Computed values

PET-OMAD-S (machine-learned potential) predicts that the (100) surface of V4N3 in I4/mmm (6.1 Å film) has a surface energy γ of 1.37 J/m². PET-MAD-S 1.6 (machine-learned potential) gives As substituting for Sn (AsSn) in Ag2Sn in C2/m, no. 12 (1 in 12) an energy of substitution of 0.26 eV. HSE06+D3(BJ) gives a neutral Cl self-interstitial (Cl_i) in InSbCl6 in P312, no. 149 (24-atom cell) a calculated largest energy gap near the Fermi level of 1.864 eV, a calculated energy gap between occupied and unoccupied states of 1.603 eV, a net magnetic moment of the simulation cell (spin only) of 1 μ_B and a largest local magnetic moment (spin contribution) of 0.433 μ_B. DFT-HSE06 predicts that vanadium substituting for Ge in CaMnGe2O7 in C2, no. 5 (1 in 6) has a calculated largest energy gap near the Fermi level of 2.548 eV, a calculated energy gap between occupied and unoccupied states of 2.548 eV, a net magnetic moment of the simulation cell (spin only) of 10 μ_B and a largest local magnetic moment (spin contribution) of 3.451 μ_B. DFT-r2SCAN gives a neutral Ti-on-Al antisite (site 1 of 3) in TiRu6Al5 in I4/mmm (24-atom cell) a density of states within about 0.4 eV of the Fermi energy of 0.624 states/eV per atom. HISS gives the (11-20) facet of CuCoS2 in R-3m, no. 166 (8.3 Å film) a calculated bandgap energy of 1.69 eV. SevenNet-l3i5 (machine-learned potential) predicts that Mn substituting for Ta (MnTa) in TaMoN in P4/nmm, no. 129 (1 in 8) has an energy of substitution of 2.35 eV. DFT-HSE06 predicts that the (110) facet of RaPo in Fm-3m, no. 225 (12.9 Å film) has a mean nearest-neighbour (NN) spacing of 3.603 Å, an extent of the slab's atomic coordinates along the surface normal of 10.43 Å and a smallest interatomic separation of 3.544 Å. rMS-RPBEl predicts that In2SnBr2I2 in C2/m, no. 12 (remark: doubtful: it includes the strain energy of another functional's geometry) has a ΔE_f of -0.50 eV/atom. DFT-HSE06 gives In7AlP2Sb6 in Pm, no. 6 a calculated energy gap between occupied and unoccupied states of 0.057 eV. r²SCAN+rVV10 predicts that the (11-20) facet of YCu3P2 in P-3m1, no. 164 (3.9 Å film) has an ionisation energy of 4.44 eV. GAM predicts that In substituting for Cu (InCu) in hexagonal beta-CuCNS (1 in 18) has a calculated largest energy gap near the Fermi level of 2.189 eV and a calculated energy gap between occupied and unoccupied states of 2.189 eV. Experiment gives undoped CuCNS (P63mc) a band gap of 3.6 eV. DFT-PBEsol gives the (11-20) facet of IrPd5 in P-6m2, no. 187 (8.2 Å film) a surface energy γ of 2.09 J/m². DFT-HSE06 gives the (110) facet of Zr8Sn in I4/mmm, no. 139 (20.4 Å film) a calculated bandgap energy of 0.00 eV. MACE-MPA-0 (machine-learned potential) predicts that RhCu6Ag2 in Imm2, no. 44 has a polycrystalline transverse sound velocity of 2.143 km/s and a Debye temperature from elastic wave velocities of 299.9 K. DFT (LDA) gives a (100)-oriented film of Rh2Ge (about 11 Å thick, with Au for the outermost Rh) a density of states within about 0.2 eV of the Fermi energy of 0.738 states/eV per atom. DFT-PBEsol gives a neutral In-on-Hf antisite defect (InHf) (site 4 of 5) in MgHf12In3 in P4/mmm, no. 123 (32-atom cell) a density of states within about 0.4 eV of the Fermi energy of 0.826 states/eV per atom. DFT-HSE06 predicts that a neutral Na vacancy in Na2HgBr4 in Cmmm (28-atom cell, from the pure elements) (remark: doubtful: it includes the strain energy of another functional's geometry) has a formation energy of 4.65 eV. DFT-HSE06 predicts that H substituting for O (HO) (site 2 of 3) in calcium selenite in P21/c, no. 14 (1 in 24) has an a-axis lattice constant of 6.431 Å, a b-axis length of 6.825 Å, a lattice parameter c of 8.179 Å, an average nearest-neighbor distance at the doped site of 2.097 Å and an atomic volume change ΔΩ/Ω_0 of 0.036 %. HISS gives the neutral vanadium vacancy (Vac_V) (site 2 of 7) in V15Co in Cmmm, no. 65 (32-atom cell) a density of states within about 0.4 eV of the Fermi energy of 1.018 states/eV per atom. DFT-HSE06 gives Pb substituting for Al in B2 CoAl in Pm-3m (1 in 16) a density of states within about 0.4 eV of the Fermi energy of 0.362 states/eV per atom. DFT-HSE06 predicts that the neutral O vacancy (VO) (3-fold site) in ScHf2NbO8 in I-4, no. 82 (24-atom cell) has a calculated largest energy gap near the Fermi level of 2.629 eV, a calculated energy gap between occupied and unoccupied states of 1.599 eV, a net magnetic moment of the simulation cell (spin only) of 2 μ_B and a largest local magnetic moment (spin contribution) of 0.560 μ_B. v2-sregTM predicts that the (001) facet of CoSeS in P213, no. 198 (8.3 Å film) has a density of states within about 0.2 eV of the Fermi energy of 0.565 states/eV per atom. DFT-HSE06 predicts that the (11-20) surface of Sc3O in P6322 (8.4 Å film) (remark: doubtful: it includes the strain energy of another functional's geometry) has a surface energy γ of 1.47 J/m².